With DFT-HSE06, we obtain for rhombohedral Mg4Zn2As2Te3 (R-3m) a calculated band-gap energy of 1.1 eV.
With DFT-r2SCAN, we obtain for rhombohedral Cd16PdTe16 (R3m) a calculated band-gap energy of 0.7 eV.
With GW (G0W0@r2SCAN), we obtain for cubic CdTe2 (Pa-3) (start: r²SCAN) a calculated band-gap energy of 1.1 eV. Measurements on CdTe2 (Pa-3) find a band gap of 1.08 eV (film, indirect gap).
With DFT-HSE06, we obtain for Sn2O3 (R-3) a calculated band-gap energy of 3.2 eV.
Calculations on monoclinic Ca3(PO4)2 (P21/c) with DD-r2SCANH yield a calculated band-gap energy of 8.9 eV.
Calculations on triclinic GdIn11Ge6Te35Se (P1) with DFT-HSE06 yield a calculated band-gap energy of 1.0 eV.
With DFT-r2SCAN, we obtain for tetragonal MgGaAlSnN4 (I-4) a calculated band-gap energy of 2.1 eV.
Calculations on hexagonal In2BP3O12 (P63/m) with DFT-r2SCAN yield a calculated band-gap energy of 4.9 eV.
Calculations on triclinic AlGe (P-1) with DFT-HSE06 yield a calculated band-gap energy of 0.0 eV.
Calculations on M'-LuTaO4 with DFT-HSE06 yield a calculated band-gap energy of 5.8 eV.
With DD-RSH-CAM with spin-orbit coupling, we obtain for orthorhombic MgPdTeO6 (Pnc2) a calculated band-gap energy of 2.9 eV.
Calculations on tetragonal ZrNbSe (P4/nmm) with r2SCAN+rVV10 yield a calculated band-gap energy of 0.0 eV.